Computed values

With HSE06, we obtain for monoclinic zirconium molybdate in C2/c a calculated Eg^dir of 4.45 eV.
With HSE06, we obtain for NaAlGe3O8 in R-3m a calculated Eg^dir of 4.75 eV, a volumetric mass density of 4.83 g/cm³ and a formation energy with respect to competing phases of 178 meV per atom.
Calculations on BiInO3 in C2/c with HSE06 yield a calculated Eg^dir of 4.22 eV.
Calculations on orthorhombic arsenic pentasulfide (As2S5) in Fdd2 with HSE06 yield a calculated Eg^dir of 3.10 eV.
With r2SCAN, we obtain for orthorhombic Li7SbTe2 in Imm2 a calculated Eg^dir of 1.76 eV and a calculated band gap with SOC of 1.70 eV.
Calculations on triclinic B6Be2O11 in P-1 with PBEsol yield a calculated Eg^dir of 6.02 eV.
Calculations on tetragonal Fr2KSb in P4/nmm with HSE06 yield a calculated Eg^dir of 1.05 eV.
With HSE06, we obtain for Cd3AsI3 in R3m a calculated Eg^dir of 2.26 eV and a calculated band gap with SOC of 2.03 eV.
Calculations on tetragonal potassium orthovanadate (K3VO4) in I-42m with HSE06 yield a calculated Eg^dir of 5.52 eV.
With r²SCAN+U, we obtain for monoclinic zirconium dioxide a calculated Eg^dir of 4.19 eV. In experiments on it, the smallest direct gap is 5.3 eV (monoclinic, electron energy loss spectroscopy).
With r²SCAN+rVV10, we obtain for monoclinic AgSiTe2 in Pc a calculated Eg^dir of 1.48 eV.
With HSE06, we obtain for rhombohedral Ca5CdNiSe7 in R3m a calculated Eg^dir of 2.22 eV.
Calculations on triclinic Bi2CoCuO6 in P-1 with r²SCAN+U+rVV10 yield a calculated Eg^dir of 0.78 eV.
Calculations on triclinic AlInO4Sr in P1 with r2SCAN yield a calculated Eg^dir of 3.19 eV.
Calculations on triclinic K2LiO12Ti5 in P1 with r²SCAN+U yield a calculated Eg^dir of 0.91 eV.
Calculations on TcCCl7 in C2/m with r²SCAN+rVV10 yield a calculated Eg^dir of 1.50 eV.
With r²SCAN+rVV10, we obtain for orthorhombic As2NiS4 in Pnma a calculated Eg^dir of 0.93 eV.
With r2SCAN, we obtain for orthorhombic AlCdF7Sr in Pbca a calculated Eg^dir of 5.75 eV.
Calculations on rhombohedral B2NiO6Si in R-3 with HSE06 yield a calculated Eg^dir of 5.94 eV, a volumetric mass density of 4.21 g/cm³ and a formation energy with respect to competing phases of 70 meV per atom.
Calculations on cubic potassium hexafluoroaluminate with HSE06 yield a calculated Eg^dir of 8.71 eV.
With r²SCAN+rVV10, we obtain for MoSi2O7 in P21 a calculated Eg^dir of 2.35 eV.
Calculations on tetragonal Al2AsSb in I-42d with HSE06 yield a calculated Eg^dir of 1.84 eV.
Calculations on Fr2SrCdAt6 in P-3m1 with HSE06 yield a calculated Eg^dir of 2.31 eV.
Calculations on triclinic BS5SrW in P-1 with r2SCAN yield a calculated Eg^dir of 1.51 eV.
With r2SCAN, we obtain for monoclinic CuO5Y3 in P21/m a calculated Eg^dir of 2.75 eV.
Calculations on Ba2MoO4 in Pnma with r2SCAN yield a calculated Eg^dir of 0.62 eV.
With HSE06, we obtain for monoclinic iridium diphosphide (IrP2) in P21/c a calculated Eg^dir of 2.14 eV and a calculated band gap with SOC of 1.20 eV. Experiment gives it an optical gap of 1.0 eV (arsenopyrite, powder, 295 K, approximate, diffuse reflectance).
Calculations on orthorhombic O6Pb3Ti in Cmc21 with HSE06 yield a calculated Eg^dir of 2.14 eV.
With r2SCAN, we obtain for GaSiBO5 in P21/c a calculated Eg^dir of 5.23 eV.
Calculations on monoclinic GaO6Ti3 in C2 with r²SCAN+U yield a calculated Eg^dir of 1.33 eV.
Calculations on tetragonal ClO3ScSr2 in P-421m with HSE06 yield a calculated Eg^dir of 5.57 eV.
With HSE06, we obtain for Rb2CuPd2S4 in C2/m a calculated Eg^dir of 1.59 eV.